Within r2SCAN, SrMg4Ga2 (space group Cmmm, No. 65) is found to have a magnetization M of 0.00 μ_B/atom.
Within r2SCAN, the (010) surface plane of AgGaSeS (space group Cc, No. 9) is found to have a surface energy σ of 0.39 J/m².
Within r2SCAN+rVV10, Hg6Tl (space group R-3, No. 148) is found to have an average surface energy of the equilibrium crystal shape of 0.444 J/m², a Wulff area fraction of the main facet family of 37 %, a flatness of the equilibrium crystal habit of 1, a Wulff shape elongation of 1.04, an equilibrium crystal shape (ECS) sphericity Ψ of 0.96 and an E_f of a 5 nm nanoparticle of 0.062 eV atom⁻¹.
Within r2SCAN+rVV10, Mg2SeS (space group P-4m2, No. 115) is found to have a shallow-donor binding energy in the hydrogenic effective-mass approximation of 103.7 meV, an orbit radius of a donor electron in the hydrogenic model of 10.9 Å and a total (electronic + ionic) dielectric constant ε_0 for screening of a point charge of 6.4.
Al7C3N3 (space group P6_3mc, No. 186) was studied in r2SCAN, where its average volume per atom equals 11.0 Å³/atom. As measured, it has a volume of 10.99 Å³/atom (diffraction).
Within r2SCAN, He_i in Co3Ni (space group P6_3/mmc, No. 194) is found to have a binding energy (BE) of one additional He atom of -4.67 eV, a ΔV_rel(He_i) of 9.0 Å^3 and a M_tot(host cell + one He atom) − M_tot(host cell) of 1.15 μB.
The (100) surface plane of orthorhombic TmVO3 was studied in r2SCAN, where its surface energy σ equals 1.59 J/m².
Within r2SCAN, Na2VO3 (space group C2/m, No. 12) (element: O, face: (1 3 1)) is found to have an O vacancy formation energy E_vac at the surface of 4.49 eV.
Within r2SCAN, the (210) surface plane of Sc3Ni2 (space group P4/mbm, No. 127) (no spin) is found to have a surface energy σ of 1.41 J/m².
Within r2SCAN, the (211) surface of NbMo (space group Fd-3m) is found to have an electron work function of 3.86 eV.
Within r2SCAN, the (001) surface plane of tetragonal spinel Mn2TiO4 (remark: on (001), C next to Mn, H to O) is found to have a dissociative chemisorption energy of CH4 with fragments on neighbouring sites at the r²SCAN level of 1.14 eV.
Within r2SCAN, the (101) surface plane of YPt2Si (space group Pnma, No. 62) is found to have a surface energy σ of 1.44 J/m².
Ga7Ti8AsF48 (space group P-1, No. 2) was studied in r2SCAN+U, where its formation energy from the elements equals -3.24 eV atom⁻¹.
Within r2SCAN, the (011) surface plane of BaMg2O3 (space group Immm, No. 71) is found to have a surface energy σ of 1.02 J/m².
Within r2SCAN, the (11-1) surface plane of Cu6Al5 (space group Cm, No. 8) is found to have a surface energy σ of 1.45 J/m².
The (11-1) surface plane of Ti8O9 (space group C2/m, No. 12) was studied in r2SCAN, where its electron work function equals 3.21 eV.